Simulation summary

With GW (G0W0 from PBEsol), we obtain for BaSrTi2O6 (Cm) a calculated E_g of 3.63 eV. In experiments on Ba0.5Sr0.5TiO3 (alloy, Pm-3m), the optical gap is 3.2 eV (film, spin-coated at 8000 rpm on Si, annealed at 850 C, Tauc plot from reflectance). With PBEsol, we obtain for Ge5Si5C2 (Cm) (+2.4% uniaxial strain along [010]) a calculated E_g of 0.00 eV. Calculations on Mg4SSe3 (Amm2) (+2.4% biaxial strain in the (001) plane) with vdW-DF-cx yield a calculated E_g of 2.67 eV. Calculations on monoclinic LaTaO4 (P21/c) with r²SCAN yield a calculated E_g of 3.66 eV. Calculations on CBr2Se4 (Pna21) (-0.75% uniaxial strain along [010]) with DSH yield a calculated E_g of 2.97 eV. Calculations on GeSb4Se7 (P-3m1) with r²SCAN yield a calculated E_g of 0.23 eV. Calculations on Sc3Co2Ag3 (P-62m) with MS-PBEl yield a calculated E_g of 0.00 eV. Calculations on PbHgSe2 (P3m1) with LDA yield a calculated E_g of 0.33 eV. With PBEsol, we obtain for Sc2Mo2BC2 (P1) a calculated E_g of 0.00 eV. With HSE06+D3, we obtain for CS14 (R-3m) (at 1.5 GPa) a calculated E_g of 3.50 eV. With HSE06+D3(BJ), we obtain for NbSn2S6 (C2/m) (on the lattice of VSn2S6) a calculated E_g of 0.00 eV. With PBEsol+DMFT, we obtain for MnIr2Sn (Fm-3m) (on the lattice of MnIr2Ga) a calculated E_g of 0.00 eV. Calculations on YHfFe2CGe2 (Cm) with LAK yield a calculated E_g of 0.00 eV. Calculations on SnSi3 (Pmmn) with HSE06 yield a calculated E_g of 0.85 eV. With HISS, we obtain for RuAl2 (Cmcm) a calculated E_g of 0.00 eV. Experiment gives RuAl2 (Fddd) a band gap of 0.3 eV (polycrystal, 95% dense, Arrhenius fit of resistivity above 500 K). With LAK, we obtain for Sn2Te3 (P1) a calculated E_g of 0.45 eV. Calculations on Ba2Fe2O5 (P4/mmm) with HSE06 (remark: not the ground state; doubtful) yield a calculated E_g of 0.21 eV. Calculations on C2N2S2Se (Pnma) with HSE06+D3(BJ) yield a calculated E_g of 3.24 eV. With WC, we obtain for LaZrSbO6 (P312) a calculated E_g of 3.23 eV. Calculations on ZnSbAs (P3m1) (-1.5% biaxial strain in the (0001) plane) with LDA yield a calculated E_g of 0.00 eV. With TPSS, we obtain for MgCdAgInS4 (Cm) (+5.4% shear strain between [001] and [010]) a calculated E_g of 0.56 eV. Calculations on InGaS3 (P61) (-4.5% uniaxial strain along [0001], other dimensions held) with HSE06 yield a calculated E_g of 3.32 eV. In the lab, unstrained InGaS3 (P61) shows a band gap of 2.73 eV (imaging spectroscopic ellipsometry). With r²SCAN, we obtain for LaScAl2O6 (P4/mmm) a calculated E_g of 2.37 eV. Calculations on L12 NbCo3 (Pm-3m) with r²SCAN yield a calculated E_g of 0.00 eV. Calculations on BeSe2 (Pnnm) with HSE06 yield a calculated E_g of 1.13 eV. With HSE06, we obtain for CaGeS2O8 (R-3m) a calculated E_g of 5.06 eV. With HSE06, we obtain for In4Al3NAs6 (R3m) (+1.5% biaxial strain in the (0001) plane) a calculated E_g of 0.00 eV. With HSE06+D3, we obtain for Cu3Al2GaSe6 (C2) (on the lattice of Cu3Al2InSe6) a calculated E_g of 1.44 eV. Calculations on La2FeHgO6 (R-3) with r²SCAN yield a calculated E_g of 0.00 eV. With HSE06, we obtain for InAsSSe2 (P3m1) a calculated E_g of 0.96 eV. With B3LYP, we obtain for BeHgGe2P4 (C2) a calculated E_g of 2.06 eV. Calculations on 3R-AgScO2 with HSE06 yield a calculated E_g of 3.54 eV. In the lab, it shows an optical gap of 3.8 eV (powder, diffuse reflectance).